Calculated properties

crystal	space group	system	measured	theory	remark	result
SrCrMoO6	Cm	-	-	MACE-MPA-0 (machine-learned potential)	without LO-TO splitting	top optical phonon 893 cm-1
PuRh3	Pm-3m	-	-	LDA (VWN)	doubtful	density of states within about 0.2 eV of the Fermi level 4.258 states/eV per atom
Pt2PdTeSe5	Cm	-	-	GGA-PBEsol	-	shear modulus (Hill average) 36.19 GPa; Young's modulus (Hill average) 92.36 GPa; Poisson's ratio (Hill average) 0.276; longitudinal speed of sound in a polycrystal 3.567 km/s; transverse speed of sound in a polycrystal 1.984 km/s; elastic Debye temperature 240.6 K
ordered OsAl1.5Ga0.5	C2	-	-	PET-OMat-S (machine-learned potential)	-	shear modulus (Hill average) 100.0 GPa; Young's modulus (Hill average) 253.7 GPa; Poisson's ratio (Hill average) 0.268; longitudinal speed of sound in a polycrystal 5.535 km/s; transverse speed of sound in a polycrystal 3.116 km/s; elastic Debye temperature 425.6 K
TaW4MoN6	P-6m2	-	-	r²SCAN	-	density of states within about 0.4 eV of the Fermi level 0.472 states/eV per atom
MgCu2O3	Cmmm	-	MgCu2O3 (Pmmn): volume 9.94 Å³/atom (diffraction)	PET-OMat-S (machine-learned potential)	-	volume 10.6 Å³/atom
Y4CGe2	I4/mmm	-	-	SevenNet-l3i5 (machine-learned potential)	without LO-TO splitting	top optical phonon 484 cm-1
Cr2TaMoC4	P2/m	-	-	r²SCAN+rVV10	-	volume 9.9 Å³/atom
SrNb2O6	P-31m	-2.4% biaxial strain in the (0001) plane	-	HSE06+BSE	-	binding energy of the lowest direct exciton 0.953 eV; energy of the lowest bright exciton 4.517 eV; refractive index at 589 nm with excitons 2.187
Hf2TiRu	P4/mmm	(001) in-plane biaxial strain of +0.75%	-	MACE-MPA-0 (machine-learned potential)	-	volume 18.5 Å³/atom
87R-SiC	-	(0001) in-plane biaxial strain of +1.6%	-	r²SCAN	-	energy relative to the unstrained cell 9.920 meV/atom; mean in-plane stress, positive in tension 9.314 GPa
In2WBr6	Fm-3m	-	-	HSE06	-	density of states within about 0.2 eV of the Fermi level 1.013 states/eV per atom
Sn5S2Se2Te	R3m	-0.8% biaxial strain in the (10-10) plane	-	GGA-PBEsol	-	energy relative to the unstrained cell 0.940 meV/atom; mean in-plane stress, positive in tension -0.674 GPa
ordered Ba0.5Sr0.5Se0.75Te0.25	Pmmm	-	-	GGA-PBEsol	-	calculated smallest direct gap 1.616 eV
Al5Ga3P6Sb2	Cm	-	-	r²SCAN	-	energy of formation -0.48 eV/atom
Mg3InHf4Co6	Pm	-	-	LDA	doubtful: the average over energy may be far from the value at the Fermi level itself, and can even change the other way	density of states within about 0.4 eV of the Fermi level 0.821 states/eV per atom
Hf2TiS4Se2	Cm	(001) in-plane biaxial strain of +1%	-	MACE-MPA-0+D3(BJ) (machine-learned potential)	-	energy relative to the unstrained cell 2.124 meV/atom; mean in-plane stress, positive in tension 1.558 GPa
RbLiPtF6	P-31c	-	-	PET-MAD-S 1.6 (machine-learned potential)	-	bulk modulus 29 GPa
Ag2NiPbO4	P2/m	on the lattice of Na2NiPbO4	-	BEEF-vdW	-	density of states within about 0.2 eV of the Fermi level 0.168 states/eV per atom; spin polarisation near the Fermi level 81.36 %; largest spin moment on one atom 1.439 μB
ordered Sc0.625Ga0.375N	Cmm2	-	-	vdW-DF-cx	doubtful: it includes the strain energy of another functional's geometry	energy of formation -1.59 eV/atom
BaBiSe2F	P4/nmm	uniaxial [110] strain of +1.5%	-	HSE06	-	mean electron mass 0.16 m_e
Ti4Mn3Fe	I4/mmm	ordered I4/mmm structure with 42% unlike-atom pairs	-	MACE-MPA-0 (machine-learned potential)	-	energy relative to the P4/mmm order -14.64 meV/atom
2H-TaS2	P63/mmc	-0.5% biaxial strain in the (0001) plane	unstrained TaS2 (P63/mmc): a = 3.317, c = 12.11 Å (powder XRD); unstrained TaS2 (hexagonal, P63/mmc): density 6.86 g/cm³	r²SCAN+D3(BJ)	-	lattice constant a 3.302 Å; lattice constant c 12.12 Å; density 7.114 g/cm³; mean distance to the nearest neighbour 2.461 Å; shortest distance from S to its first shell of neighbours 2.461 Å; longest distance from S to its first shell of neighbours 2.461 Å
Ir3Ni4	Imm2	-	-	HSE06	doubtful: it includes the strain energy of another functional's geometry	energy of formation -0.01 eV/atom